When CuAgAs2N4 (No. 82) is calculated with AM05, the mean density of states in a window of roughly ±0.2 eV centred on E_F is 0.273 states/eV per atom. In the lab, Nb2O5 (α) shows an electron mass of 4 m_e (oxygen-deficient, n-type, Seebeck effect). We ran DFT (PBEsol) on N-niobium(V) oxide (No. 12) (-3.6% (001) biaxial strain, out-of-plane dimension fixed) (remark: doubtful: the cell isn't fully relaxed) and found that its electron effective mass is 0.76 m_e. We ran hybrid DFT (HSE06) on Ga3Al2P2Sb3 (No. 119) ([110]–[001] shear strain: +1.5%) and found that its calculated energy band gap is 0.95 eV. When ordered Sr0.5Ca0.5P2 (No. 5) is calculated with hybrid DFT (HSE06), the lowest Γ-point phonon frequency excluding acoustic modes (imaginary reported as negative) is 59.90 cm⁻¹. We ran DFT (PBEsol) on Rb2LaYO4 (No. 10) and found that its electron effective mass is 0.63 m_e. We ran SevenNet-0 (machine-learned potential) on In2Ga3P4As (No. 8) (at 6 gigapascals) and found that its mean atomic volume is 21.6 A^3/atom. We ran GAM on Sn5S2Se2Te (No. 160) (biaxial ε_∥ = +0.8%, (10-10) plane) and found that its calculated min. direct gap is 0.825 eV. We ran DFT (PBEsol) on NaSc2AsO6 (No. 146) and found that its mass density is 4.151 g/cc, its average nearest-neighbor distance is 1.938 angstrom, its unit-cell parameter a is 5.263 angstrom, its unit-cell edge length c is 14.20 angstrom and its mean As-site bond distance (CN = 6) is 1.866 angstrom. When CuPb4S2Te3 (No. 107) is calculated with WC (remark: doubtful: it includes the strain energy of another functional's geometry), the ΔE_f is -0.25 eV/atom. When CFC-13 (No. 36) is calculated with DFT (LDA), the mean atomic volume is 12.4 A^3/atom. When Mo3C2 (No. 63) (constrained to the Fe3C2 lattice) is calculated with SevenNet-0 (machine-learned potential), the G_H is 73.39 GPa, the Hill-averaged Young's modulus is 210.8 GPa, the Poisson's ratio (Voigt–Reuss–Hill average) is 0.436, the polycrystalline longitudinal sound velocity is 7.292 km s⁻¹, the polycrystalline transverse sound velocity is 2.459 km s⁻¹ and the Debye characteristic temperature from elastic data is 407.5 K. We ran DFT (r2SCAN) on Y8GaSb3Te4 (No. 166) and found that its ΔE_f is -1.46 eV/atom. When CaRu4Sb12 (No. 204) is calculated with PET-OMat-S (machine-learned potential) (remark: without LO-TO splitting), the highest Γ-point phonon frequency is 210 cm⁻¹. When ordered Fe3Al0.75Ga0.25 (No. 44) (ferromagnetic (010) sheets with alternating magnetization) is calculated with DFT (PBEsol), the mass density is 7.660 g/cc and the average nearest-neighbor distance is 2.460 angstrom. When a sheet of GaB3N2P2 (+2% uniaxial strain in its plane, at right angles to a shortest lattice vector) is calculated with DFT (r2SCAN), the calculated energy band gap is 1.85 eV. We ran r²SCAN-L on CaCdPH (P63mc) (+2% biaxial strain in the (0001) plane, other dimensions held) and found that its electron effective mass is 0.52 m_e. As measured, LiLa2RuO6 (P21/c) has an ordered moment of 2.2 μB (powder, for Ru, neutron diffraction). When LiLa2RuO6 (No. 12) is calculated with BLYP+SOC, the max. atomic spin moment m_s is 1.873 μB and the maximum absolute site-resolved orbital moment m_orb is 0.021 μB. We ran B3PW91 on Cs3RbS2 (P-4m2) and found that its calculated min. direct gap is 3.315 eV. We ran DFT (PBEsol) on Mg2TiO4 (Imma) (-2.4% biaxial strain in the (010) plane) and found that its strain energy per atom is 11.25 meV atom⁻¹ and its average in-plane stress (σ_xx + σ_yy)/2 (tensile > 0) is -6.830 GPa. We ran vdW-DF2 on FePt3Ni4 (No. 71) and found that its total magnetic moment per atom is 0.87 μ_B/atom. When UPd2Ge2 (No. 139) is calculated with BEEF-vdW (remark: not the ground state), the total magnetic moment per atom is 0.54 μ_B/atom. Experimentally, MnCo2Al (alloy, Pm-3m) has a formation enthalpy of -110.4 kJ/mol (298 K, high-temperature direct synthesis calorimetry). We ran mBEEF on MnCo2Al (P42/mmc) (remark: doubtful: it includes the strain energy of another functional's geometry) and found that its ΔE_f is -0.41 eV/atom. When MgLa3O (Pm-3m) (at 0.5 GPa) is calculated with DFT (r2SCAN), the mean atomic volume is 26.7 A^3/atom. When TiMoNiCo5 (No. 25) is calculated with EAM (force field), the G_H is 35.87 GPa, the Hill-averaged Young's modulus is 99.57 GPa, the Poisson's ratio (Voigt–Reuss–Hill average) is 0.388, the polycrystalline longitudinal sound velocity is 4.853 km s⁻¹, the polycrystalline transverse sound velocity is 2.076 km s⁻¹ and the Debye characteristic temperature from elastic data is 301.8 K.